Computed values

Crystal	Symmetry	System	expt.	Functional	Remark	Result
Cs₂RbInF₆ (cesium rubidium indium fluoride)	Fm3̄m	under uniaxial strain of -3% in the [111] direction	-	r2SCANh	-	theoretical direct band gap 7.655 eV
GaTe	-	two-dimensional structure	-	r2SCAN meta-GGA	-	E<sub>vac</sub> − E<sub>CBM</sub> 3.83 eV
2H-WTe2	P63/mmc	-	WTe2 (1T'): band gap 0.06 eV (monolayer, film, epitaxial, approximate, spin-orbit gap, STS and ARPES)	HSE06 hybrid DFT	-	theoretical band-gap energy 1.17 eV
IrPtO4	Cmmm	+2% uniaxial strain along [100], other dimensions held	-	DFT (PBE)	-	nearest-neighbor distance averaged over all atoms 2.005 Å; d<sub>min</sub>(O–first shell) 1.977 Å; d<sub>max</sub> from O to its first coordination shell 2.040 Å
YIn<sub>4</sub>N<sub>5</sub>	R-3m	-	-	DFT-LDA	doubtful	hole eff. mass (directional harmonic avg.) 0.422 mₑ
half-Heusler ScAuSn	F-43m	-	volume 22.04 Å³/atom (diffraction)	PBEsol+SOC	-	mean atomic volume 22.0 Å³ per atom
PbAs<sub>2</sub>S<sub>4</sub>	Pnma	+1.5% biaxial strain in the (010) plane	PbAs2S4 (Pnma): a = 7.89, b = 4.19, c = 19.62 Å (diffraction, on the paper's own axes); unstrained PbAs2S4 (sartorite, P21/c): density 5.1 g/cm³ (single crystal)	DFT (PBE)	-	cell parameter a 9.609 Å; lattice constant b 3.745 Å; c 18.81 Å; density ρ 4.761 g/cc; nearest-neighbor distance averaged over all atoms 2.418 Å; d<sub>min</sub>(S–first shell) 2.281 Å
Pd<sub>2</sub>AuAg	C2/m	at 10 GPa	-	vdW-DF-cx	-	DOS at the Fermi level 0.508 states/eV per atom; mean Fermi velocity ⟨v<sub>F</sub>⟩ 5.804 10⁵ m/s
Li<sub>2</sub>BiNbO<sub>6</sub>	R3	-	-	PW91	-	theoretical band-gap energy 1.34 eV
laffittite (AgHgAsS<sub>3</sub>)	-	-1% biaxial strain in the (001) plane	unstrained AgHgAsS3 (Cc): volume 21.86 Å³/atom (diffraction)	PET-OMat-S (machine-learned potential)	-	mean atomic volume 23.4 Å³ per atom
Co<sub>3</sub>Pt<sub>2</sub>Ni<sub>3</sub>	Pm	+3% uniaxial strain along [010]	-	DFT (PBEsol)	-	mean atomic volume 12.0 Å³ per atom
Ag<sub>3</sub>In<sub>3</sub>SnSb	Pmm2	+1.2% uniaxial strain along [010]	-	DFT (PBEsol)	-	mean atomic volume 23.1 Å³ per atom
Tl<sub>2</sub>SnCl<sub>6</sub>	Fm-3m	-	-	DFT (PBE)	-	average electron effective mass 0.54 mₑ
Ga4As3Bi	Pmm2	-	-	PET-OMat-S (machine-learned potential)	-	mean atomic volume 26.1 Å³ per atom
Au<sub>2</sub>Ge	P6<sub>3</sub>/mmc	on the lattice of Au2In	-	DFT (PBEsol)	-	nearest-neighbor distance averaged over all atoms 2.775 Å; mean Ge-site bond distance (CN = 11) 2.949 Å
PtS<sub>2</sub>	-	two-dimensional structure, on the lattice of PtSe2	-	HSE06 hybrid DFT	-	theoretical band-gap energy 2.13 eV
HfGe2SiO8	P3	-	-	HSE06@PBE	-	theoretical band-gap energy 5.40 eV
PbTiCSe	R3m	+0.75% biaxial strain in the (0001) plane	-	rev-vdW-DF2	-	ε<sub>⊥</sub> (normal to the (0001) plane) -0.536 %
WMoO<sub>6</sub>	Pmm2	-1% biaxial strain in the (010) plane	-	DFT (PBEsol)	-	mean atomic volume 13.7 Å³ per atom
HfNbCN	R3m	+1.5% biaxial strain in the (0001) plane	-	DFT (PBEsol)	-	mean atomic volume 11.5 Å³ per atom
PbSnOH<sub>2</sub>	Pmmn	-	-	DFT (PBEsol)	-	E<sub>f</sub> -0.27 eV/atom
perovskite-type RbNbO<sub>3</sub>	Amm2	+1.2% uniaxial strain along [001]	-	DFT (PBEsol)	doubtful	nearest-neighbor distance averaged over all atoms 2.080 Å; d<sub>min</sub>(O–first shell) 1.862 Å
Nb5CN4	R-3m	-	-	PET-MAD-S 1.6 (machine-learned potential)	-	mean atomic volume 11.0 Å³ per atom
GeHfO<sub>4</sub>	F-43m	-	-	DFT (PBEsol)	-	polycrystalline P-wave velocity 6.096 km/s; speed of sound (shear waves, polycrystal) 2.300 km/s; θ<sub>D</sub> from the mean sound velocity 263.3 K
NaCrO2	C2/m	-	-	LDA+U	-	largest local spin magnetic moment μ<sub>spin</sub> 2.953 μB
Mo7Ru	Im-3m	-	-	DFT-LDA	-	mean atomic volume 14.9 Å³ per atom
SrW<sub>6</sub>O<sub>18</sub>	P6/mmm	-	-	DFT-LDA	-	DOS near E<sub>F</sub> (about ±0.4 eV) 0.174 states/eV per atom
GeSb2S2Te2	Cm	at 1 GPa	-	PET-OMat-S (machine-learned potential)	-	mean atomic volume 29.2 Å³ per atom
Cr<sub>3</sub>SbF<sub>12</sub>	Im-3m	-	-	PBE+U	-	mean atomic volume 16.3 Å³ per atom
rutile TiO<sub>2</sub>	-	at 12 GPa	TiO2 (rutile, P42/mnm) at ambient pressure: band gap 3.05 eV (approximate)	GW (G0W0@PBE)	-	theoretical band-gap energy 3.27 eV
Nb3AsP2	C2	-	-	PET-OMAD-S (machine-learned potential)	without LO-TO splitting	highest-frequency Γ mode without LO–TO splitting 379 cm-1
RuPt<sub>3</sub>Ni<sub>4</sub>Si<sub>8</sub>	Pm	-	-	DFT (PBEsol)	-	density ρ 8.960 g/cc; nearest-neighbor distance averaged over all atoms 2.324 Å; cell parameter a 7.883 Å; lattice constant b 3.427 Å; c 7.894 Å; conventional-cell β 95.21 deg